Computed values

δ′-niobium(III) nitride in P63/mmc, under 12 GPa pressure by DFT (r2SCAN) → ρ_ab (phonon-limited, 300 K) 16.53 μΩ·cm, phonon-limited electrical resistivity ρ_c at 300 K 13.40 μΩ·cm, electron-phonon interaction constant lambda 0.175, mean free path of electrons at 300 K 17.31 nm [expt.: NbN (cubic, Fm-3m) at ambient pressure: resistivity = 58 μΩ cm; NbN (fcc, Fm-3m) at ambient pressure: resistivity = 78 μΩ cm; NbN (phase not stated) at ambient pressure: electron–phonon coupling constant = 0.95 (femtosecond pump-probe reflectivity)]
LaRh3B2 in P6/mmm by DFT (r2SCAN) → ρ_ab (phonon-limited, 300 K) 70.84 μΩ·cm, phonon-limited electrical resistivity ρ_c at 300 K 16.71 μΩ·cm, electron-phonon interaction constant lambda 0.882, mean free path of electrons at 300 K 4.445 nm [expt.: electron–phonon coupling constant = 0.43 (hexagonal kagome-layered structure, by McMillan's formula, heat capacity with McMillan formula)]
TaRhCoAl in P4mm by DFT (r2SCAN) → ρ_ab (phonon-limited, 300 K) 19.53 μΩ·cm, phonon-limited electrical resistivity ρ_c at 300 K 14.88 μΩ·cm, mean free path of electrons at 300 K 8.241 nm
CaZn5 in P6/mmm, using the CaCu5 cell parameters by DFT (PBEsol) → ρ_ab (phonon-limited, 300 K) 8.886 μΩ·cm, phonon-limited electrical resistivity ρ_c at 300 K 6.304 μΩ·cm, electron-phonon interaction constant lambda 0.292, mean free path of electrons at 300 K 15.51 nm
hexagonal tungsten monocarbide in P-6m2, +3% (0001) biaxial strain, out-of-plane dimension fixed by DFT (r2SCAN) → ρ_ab (phonon-limited, 300 K) 15.64 μΩ·cm, phonon-limited electrical resistivity ρ_c at 300 K 21.83 μΩ·cm, electron-phonon interaction constant lambda 0.177, mean free path of electrons at 300 K 18.76 nm [expt.: unstrained WC (P-6m2): resistivity = 19.2 μΩ cm (printed as conductivity), resistivity = 19.157 μΩ cm (298 K)]
hexagonal molybdenum monophosphide by DFT (r2SCAN) → ρ_ab (phonon-limited, 300 K) 12.53 μΩ·cm, phonon-limited electrical resistivity ρ_c at 300 K 9.103 μΩ·cm, electron-phonon interaction constant lambda 0.278, mean free path of electrons at 300 K 10.64 nm
TaTiC2 in P-4m2, on the lattice of TaSiC2 by DFT (r2SCAN) → ρ_ab (phonon-limited, 300 K) 14.76 μΩ·cm, phonon-limited electrical resistivity ρ_c at 300 K 16.93 μΩ·cm, electron-phonon interaction constant lambda 0.407, mean free path of electrons at 300 K 8.656 nm
Nb2CAs MAX phase in P63/mmc by DFT (PBEsol) → ρ_ab (phonon-limited, 300 K) 18.95 μΩ·cm, phonon-limited electrical resistivity ρ_c at 300 K 14.28 μΩ·cm, electron-phonon interaction constant lambda 0.422, mean free path of electrons at 300 K 7.616 nm [expt.: resistivity = 130 μΩ cm (211 MAX phase, 300 K)]
C15 HfW2 in Fd-3m, +1% uniaxial strain along [111] by DFT (PBEsol) → ρ_ab (phonon-limited, 300 K) 11.05 μΩ·cm, phonon-limited electrical resistivity ρ_c at 300 K 11.19 μΩ·cm, electron-phonon interaction constant lambda 0.211, mean free path of electrons at 300 K 15.14 nm
epsilon-hafnium(II) hydride, biaxial ε_∥ = +1.6%, (001) plane by DFT (PBEsol) → ρ_ab (phonon-limited, 300 K) 10.28 μΩ·cm, phonon-limited electrical resistivity ρ_c at 300 K 10.39 μΩ·cm, electron-phonon interaction constant lambda 0.180, mean free path of electrons at 300 K 20.13 nm
AgAl4 in I4/mmm by DFT (PBEsol) → ρ_ab (phonon-limited, 300 K) 4.552 μΩ·cm, phonon-limited electrical resistivity ρ_c at 300 K 8.295 μΩ·cm, electron-phonon interaction constant lambda 0.442, mean free path of electrons at 300 K 14.42 nm
HfMoN2 in P-6m2 by DFT (r2SCAN) (remark: doubtful) → ρ_ab (phonon-limited, 300 K) 55.40 μΩ·cm, phonon-limited electrical resistivity ρ_c at 300 K 301.8 μΩ·cm, electron-phonon interaction constant lambda 0.238, mean free path of electrons at 300 K 7.125 nm
PtAg in P4/mmm by DFT (PBEsol) → ρ_ab (phonon-limited, 300 K) 5.840 μΩ·cm, phonon-limited electrical resistivity ρ_c at 300 K 8.560 μΩ·cm, electron-phonon interaction constant lambda 0.295, mean free path of electrons at 300 K 16.58 nm
hexagonal rhenium diboride by DFT (r2SCAN) → ρ_ab (phonon-limited, 300 K) 12.69 μΩ·cm, phonon-limited electrical resistivity ρ_c at 300 K 2.981 μΩ·cm, electron-phonon interaction constant lambda 0.230, mean free path of electrons at 300 K 17.68 nm
ordered Ta0.5Nb0.5C in P-6m2 by DFT (PBEsol) (remark: doubtful) → ρ_ab (phonon-limited, 300 K) 69.42 μΩ·cm, phonon-limited electrical resistivity ρ_c at 300 K 107.9 μΩ·cm, electron-phonon interaction constant lambda 2.018, mean free path of electrons at 300 K 1.083 nm
LiAg in P-6m2, using the LiPt cell parameters by DFT (PBEsol) (remark: doubtful) → ρ_ab (phonon-limited, 300 K) 4.971 μΩ·cm, electron-phonon interaction constant lambda 0.301, mean free path of electrons at 300 K 16.21 nm